Calculated properties

Pd2PtAl2 in C2 / r²SCAN / mean distance from the Al site to its 7 nearest neighbours 2.541 Å
Co1 Pt1 Rh1 Ta1 in Pmmm, +0.5% uniaxial strain along [001] / GGA-PBEsol / longest distance from Ta to its first shell of neighbours 2.722 Å / mean transverse strain -0.162 %
NiCuCl6 in R-3 / SevenNet-0 (machine-learned potential) / volume 21.5 Å³ per atom
zvyagintsevite (Pd₃Pb) / BLYP / calculated band gap 0.00 eV
Mn3 Pb3 Se5 Te1 in P3m1 / SevenNet-l3i5 (machine-learned potential) (remark: without LO-TO splitting) / top optical phonon 176 cm⁻¹
Pb1 S1 Sn1 Te1 in P2/m / GGA-PBEsol / volume 28.3 Å³ per atom
LaAuTe2 in Pc / revM06 / calculated smallest direct gap 3.544 eV
Ba3 Bi4 Sc2 in C2/m, +1.5% biaxial strain in the (100) plane / WC / hole mass (harmonic mean over directions) 0.467 m_e
Al1 La2 Ni1 O6 in R3̄, spins ferromagnetic / r²SCAN / volume 11.1 Å³ per atom
Hf1 O4 Zr1 in Cmmm / GGA-PBEsol / volume 12.5 Å³ per atom
Ga1 Mn7 in I4/mmm / GGA-PBEsol / density of states within about 0.2 eV of the Fermi level 1.339 states/eV per atom / spin polarisation near the Fermi level 35.29 % / shear modulus (Hill average) 83.68 GPa / Young's modulus (Hill average) 224.8 GPa / elastic constant C11 381.2 GPa / elastic constant C12 137.4 GPa
Ti2NiF9 in P-3m1 / WC (remark: doubtful: it includes the strain energy of another functional's geometry) / energy of formation -2.93 eV per atom
Ca3 Mn1 Ni1 O6 in R3̄c, -2.4% biaxial strain in the (11-20) plane / GGA-PBEsol (remark: not the ground state) / largest spin moment on one atom 2.545 μB / median energy of the optical transitions 5.809 eV / energy relative to the unstrained cell 12.23 meV/atom / mean in-plane stress, positive in tension -7.252 GPa [measured: unstrained Ca3 Mn1 Ni1 O6 (R-3c): ordered moment = 2.2 μB (for Mn, neutron powder diffraction)]
Al5 Fe1 Pd1 Sr1 in Imm2 / r²SCAN / volume 18.6 Å³ per atom
As4 Co1 Fe4 in I4/m / r²SCAN / density of states within about 0.2 eV of the Fermi level 0.805 states/eV per atom
TiV3W8 in P-4m2 / PET-OMat-S (machine-learned potential) / elastic constant C44 88.58 GPa / Poisson's ratio (Hill average) 0.345 / longitudinal speed of sound in a polycrystal 4.755 km/s / transverse speed of sound in a polycrystal 2.314 km/s / elastic Debye temperature 301.3 K
O7 Sb2 Zn2 in C2/m, +1.2% uniaxial strain along [001] / PET-OMat-S (machine-learned potential) / volume 15.1 Å³ per atom
Ca1 H6 Lu1 Na1 in P6̄ / r²SCAN+rVV10 / mean electron mass 1.05 electron masses
Mo3 S6 Te2 Ti1 in P3m1 / r²SCAN+D3(BJ) / energy of formation -0.91 eV per atom
AlB2-type CrB₂, +2% biaxial strain in the (0001) plane, other dimensions held / r²SCAN / net moment 0.71 μB per atom
Fe1 Sn2 in Fddd / BLYP (remark: doubtful: it includes the strain energy of another functional's geometry) / energy of formation 0.29 eV per atom
Sc6BC in P2/m / r²SCAN / lattice constant a 6.073 Å / lattice constant b 3.252 Å / lattice constant c 8.469 Å / density 2.941 g/cm³ / mean distance to the nearest neighbour 2.534 Å / β of the conventional cell 99.06 °
Mg2 N4 Si1 Ti1 in Pmn2₁, +1% biaxial strain in the (001) plane / GGA-PBEsol / calculated smallest direct gap 2.899 eV
Ba3 P4 Tl2 in C2/c / SevenNet-0 (machine-learned potential) / shear modulus (Hill average) 11.09 GPa / Young's modulus (Hill average) 29.34 GPa / Poisson's ratio (Hill average) 0.323 / longitudinal speed of sound in a polycrystal 2.793 km/s / transverse speed of sound in a polycrystal 1.428 km/s / elastic Debye temperature 149.9 K
alpha-MoB2 in P6/mmm / GGA-PBEsol / elastic constant C13 244.6 GPa / elastic constant C33 413.0 GPa / elastic constant C44 168.4 GPa / Poisson's ratio (Hill average) 0.269 / longitudinal speed of sound in a polycrystal 8.571 km/s / transverse speed of sound in a polycrystal 4.816 km/s
In3 Pd12 Sn1 in P4/mmm / SevenNet-l3i5 (machine-learned potential) / energy of formation -0.46 eV per atom
Cu8 Ge1 Sn1 in P422, -0.5% uniaxial strain along [110] / LDA / density of states within about 0.2 eV of the Fermi level 0.253 states/eV per atom
Hf1 Se10 Zr1 in Amm2, -1.2% biaxial strain in the (001) plane / rVV10 / energy relative to the unstrained cell 2.836 meV/atom / mean in-plane stress, positive in tension -1.433 GPa
HfS2O6 in P-3m1 / LDA / volume 14.0 Å³ per atom
Ti4N3 in I4/mmm / r²SCAN / energy of formation -1.76 eV per atom
Cu2TeBr6 in R-3 / rev-vdW-DF2 / lowest optical phonon at the zone centre (negative if imaginary) 42.93 cm⁻¹
Ca1 O3 Sb1 in R3̄ / mBEEF / volume 13.8 Å³ per atom